Formula, Space group, experiment, Method, Remark, Highest Γ-point phonon frequency [cm^-1]
BaSm5Al3Si9ON20, P1, -, HSE06, without LO-TO splitting, 993
GeSiS₃, P2₁/c, -, r²SCAN, without LO-TO splitting, 606
Cd₂SiO₄, Pnma, -, HSE06, without LO-TO splitting, 929
Ga2SiTe, I-42d, -, HSE06, without LO-TO splitting, 410
CuNiMnO₄, P4₃22, -, r2SCAN+U, without LO-TO splitting, 681
ZnBe₂Te₃, Cc, -, r2SCANh, without LO-TO splitting, 475
CaGe2O5, P-1, -, r²SCAN, without LO-TO splitting, 875
kappa-Ga₂O₃, Pna2₁, "Ga2O3 (orthorhombic kappa (epsilon), Pna21): highest zone-centre phonon 782.3 cm⁻¹ (film, 293 K, polarized micro-Raman)", r²SCAN, without LO-TO splitting, 776
CdZnGe2P4, I-4, -, r2SCANh, without LO-TO splitting, 400
BeCdSi₂As₄, I4̄, -, r2SCANh, without LO-TO splitting, 477
LaNb₃O₉, C2/m, -, HSE06, without LO-TO splitting, 971
Sc2TiO5, Cmcm, -, r2SCANh, without LO-TO splitting, 794
ordered Mg₀.₂₅Hg₀.₇₅Te, P4̄3m, -, r2SCAN+rVV10, without LO-TO splitting, 250
dolomite-type SrSn(BO₃)₂, -, -, r2SCANh, without LO-TO splitting, 1258
CdCN₂, R3̄m, -, r²SCAN, without LO-TO splitting, 2045
InSiSe₃, P3̄1m, -, r2SCAN+rVV10, without LO-TO splitting, 544
ScAlCO, P6₃mc, -, r²SCAN, without LO-TO splitting, 829
LuZnGaO4, R3m, -, r2SCANh, without LO-TO splitting, 685
Ca2Nb2O7, Fd-3m, -, HSE06, without LO-TO splitting, 895
MgTe₂O₅, Pbcn, -, PBE0, without LO-TO splitting, 834
K₂TeO₃, P3̄, -, HSE06, without LO-TO splitting, 786
Cs₂Mo₃O₁₀, C2/c, -, r2SCANh, without LO-TO splitting, 1006
CsZnGaF6, Imma, -, r2SCAN0, without LO-TO splitting, 621
Na₃BiO(OH)₄·2H₂O, P1̄, -, r2SCAN+rVV10, without LO-TO splitting, 3762